First-principles data

With MS2, we obtain for tetragonal InNbO4 (indium niobate) (P-4m2) a calculated smallest direct gap of 2.667 eV.
Calculations on M'-yttrium tantalate (ε_biax = -2.4% in the (001) plane) with HSE06@PBE yield a calculated smallest direct gap of 6.317 eV. In the lab, unstrained YTaO4 (C2/c) shows a band gap of 5.0 eV (transmittance).
With PBE0@PBE, we obtain for Au2WS4 (P-42m) (-1.5% uniaxial strain along [110]) a calculated smallest direct gap of 2.346 eV.
Calculations on trigonal AlAs2Ga (P3m1) (pressurized to 2 GPa) with PBE0@PBE yield a calculated smallest direct gap of 2.411 eV.